Simulation summary

Ra2AsI (space group R-3m, No. 166) by PET-MAD-S 1.6 (machine-learned potential) (remark: without LO-TO splitting) → highest phonon wavenumber at q = 0 (without LO–TO splitting) 133 cm-1
MnPd2Pb (space group Fm-3m, No. 225), +2.4% biaxial (001) strain at constant perpendicular cell length by HSE06 → DOS near E_F (about ±0.2 eV) 0.364 states/eV per atom, spin polarisation in the vicinity of the Fermi level 0.62 %, largest local magnetic moment (spin contribution) 4.633 μB, strain energy 12.93 meV atom⁻¹, avg. in-plane stress (+ = tension) 4.479 GPa
InAl4SbAs4 (space group Imm2) by HSE06 → softest optical mode frequency at q = 0 (negative if unstable) 54.91 cm-1
Mg3Mn3Se4Te2 (space group P3m1, No. 156), cell parameters taken from Mg3Zn3Se4Te2 by PBEsol → DOS near E_F (about ±0.4 eV) 0.322 states/eV per atom, spin polarisation in the vicinity of the Fermi level -66.31 %, largest local magnetic moment (spin contribution) 4.302 μB
Y3ZrO (space group Pm-3m) by PBEsol → DOS near E_F (about ±0.2 eV) 1.168 states/eV per atom, isotropic shear modulus μ (Hill approximation) 39.03 GPa, E_VRH 100.8 GPa, elastic tensor component C11 109.3 GPa, elastic tensor component C12 66.49 GPa, elastic tensor component C44 58.35 GPa
YLuCo2C2 (space group Fmmm) by r2SCAN → mean atomic volume 14.7 A^3/atom
Ti3IrGa5 (space group P-62m, No. 189) by PBEsol → B_0 137 GPa
AgIn2 (space group Fm-3m, No. 225) by r2SCAN (remark: without LO-TO splitting) → highest phonon wavenumber at q = 0 (without LO–TO splitting) 129 cm-1
As3BN4 (space group P-43m, No. 215), cell parameters taken from In3BN4 by r2SCAN (remark: without LO-TO splitting) → highest phonon wavenumber at q = 0 (without LO–TO splitting) 706 cm-1
TiPd7 (space group I4/mmm, No. 139) by PBEsol → DOS near E_F (about ±0.2 eV) 0.891 states/eV per atom, isotropic shear modulus μ (Hill approximation) 74.70 GPa, E_VRH 199.7 GPa, elastic tensor component C11 257.4 GPa, elastic tensor component C12 180.8 GPa, elastic tensor component C13 171.8 GPa
HfZr2GeO8 (space group Cmm2, No. 35) by r2SCAN → ΔH_f -3.18 eV/atom
Nowotny–Juza LiZnP by PBEsol (remark: without LO-TO splitting) → highest phonon wavenumber at q = 0 (without LO–TO splitting) 380 cm-1 [lab value: highest zone-centre phonon 363 cm⁻¹ (Raman scattering)]
Ni5SiAs (space group P4/mmm, No. 123) by r2SCAN → softest optical mode frequency at q = 0 (negative if unstable) 148.6 cm-1
AlHfBi (space group P4/nmm, No. 129), cell parameters taken from MgHfBi by r2SCAN → softest optical mode frequency at q = 0 (negative if unstable) 53.52 cm-1
AuMg3Zn2 (space group Amm2, No. 38) by HSEsol → mean atomic volume 17.1 A^3/atom
PdAuIn2 (space group P4/mmm, No. 123), P = 5 GPa by r2SCAN → mean atomic volume 17.9 A^3/atom